Simulation summary

Task: estimate the GGA-PBEsol result for α-quartz SiO2 (uniaxial [1-100] strain of -1.5%).
Answer: mean transverse strain 0.165 %

Task: estimate the GGA-PBE result for PbSiGe2 in R3m (on the lattice of SnSiGe2).
Answer: density of states within about 0.2 eV of the Fermi level 0.137 states/eV per atom

Task: estimate the SevenNet-0 (machine-learned potential) result for LuBiAl2O6 in R32.
Answer: volume 10.5 Å³ per atom

Experimentally, PbSeO4 (P21/c) has a density of 6.37 g/cm³ (293 K).
Task: estimate the GGA-PBEsol result for monoclinic PbSeO4 in #15.
Answer: density 6.223 g/cm³, mean distance to the nearest neighbour 1.824 Å, lattice constant a 8.162 Å, lattice constant b 5.181 Å, lattice constant c 9.065 Å and β of the conventional cell 102.9 °

When HgTe (F-43m) is measured, the band gap is 0.0 eV (300 K).
Task: estimate the HSE06@PBE result for cinnabar HgTe in #152.
Answer: calculated smallest direct gap 1.296 eV

Task: estimate the RPBE result for La2FeAlO6 in P4/mmm (at 12 GPa).
Answer: net magnetic moment 0.24 μB per atom

Q: What does DFT-LDA give for monoclinic Ag2CuSn in #11 (+1.5% (100) biaxial strain)?
A: The density of states at the Fermi level is 0.258 states/eV per atom, the energy relative to the unstrained cell is 2.884 meV/atom and the mean in-plane stress, positive in tension is 1.858 GPa.

Task: estimate the revPBE result for M-type LuTaO4 in C2/c (at 5 GPa).
Answer: calculated smallest direct gap 4.204 eV

In the lab, CdS (F-43m) shows a volume of 24.81 Å³/atom (diffraction).
Task: estimate the DFT-LDA result for CdS in P63mc.
Answer: volume 24.1 Å³ per atom

As measured, unstrained Cu2O (Pn-3m) has a volume of 12.97 Å³/atom (diffraction).
Q: What does AM05 give for Cu2O in Pn-3m (+2.4% biaxial strain in the (001) plane)?
A: The volume is 12.7 Å³ per atom.

Task: estimate the PBE0@PBE result for rhombohedral B2AsSb in #160.
Answer: calculated smallest direct gap 2.722 eV

Task: estimate the DFT-LDA result for FeCo2Ni3 in C2/m.
Answer: net magnetic moment 1.27 μB per atom

Q: What does GGA-PBEsol give for CuAu-I ordered InGaAs2 in #115?
A: The shear modulus (Hill average) is 32.44 GPa, the Young's modulus (Hill average) is 82.71 GPa, the energy relative to the P3m1 structure is -18.56 meV/atom, the Poisson's ratio (Hill average) is 0.275, the Vickers hardness (empirical estimate) is 4.898 GPa and the longitudinal speed of sound in a polycrystal is 4.369 km/s.

Task: estimate the PET-MAD-S 1.6 (machine-learned potential) result for OsPSb in Pmn21.
Answer: volume 18.3 Å³ per atom

In the lab, SnS2 (P-3m1) shows a band gap of 2.2 eV (298 K, direct).
Task: estimate the GW (G0W0@PBE) result for berndtite (SnS2) in #164.
Answer: calculated band gap 2.05 eV

Task: estimate the GGA-PBEsol result for PtFeNi6 in Cmmm.
Answer: net magnetic moment 0.87 μB per atom

Q: What does DFT-LDA give for AuCuSn2 in R-3?
A: The lattice constant a is 7.264 Å, the lattice constant c is 15.70 Å, the density is 10.37 g/cm³, the mean distance to the nearest neighbour is 2.602 Å, the shortest distance from Sn to its first shell of neighbours is 2.615 Å and the longest distance from Sn to its first shell of neighbours is 2.888 Å.

Task: estimate the PET-MAD-S 1.6 (machine-learned potential) result for cubic AlN in #216 (P = 3 GPa).
Answer: enthalpy relative to the wurtzite structure 13.23 meV/atom

Task: estimate the PBE+U result for Co2Bi3O7 in Cmc21.
Answer: largest spin moment on one atom 2.480 μB

Q: What does optB88-vdW give for orthorhombic MnFeCo3Pd3 in #47?
A: The density of states within about 0.2 eV of the Fermi level is 1.181 states/eV per atom, the spin polarisation near the Fermi level is -14.06 % and the largest spin moment on one atom is 2.909 μB.

Task: estimate the r²SCAN result for monoclinic ZrMo3N4 in #12.
Answer: density of states within about 0.2 eV of the Fermi level 0.482 states/eV per atom

Task: estimate the GGA-PBE result for rhombohedral Bi2RuFeO6 in #146.
Answer: volume 12.8 Å³ per atom

In the lab, ZnO (zincite, P63mc) shows a formation enthalpy of -348.3 kJ/mol (298 K).
Task: estimate the MS2 result for rock-salt ZnO in Fm-3m (remark: doubtful: it includes the strain energy of another functional's geometry).
Answer: formation energy -1.26 eV per atom

Task: estimate the r²SCAN result for monoclinic NbZr2TiSi4 in #6.
Answer: density of states within about 0.2 eV of the Fermi level 0.421 states/eV per atom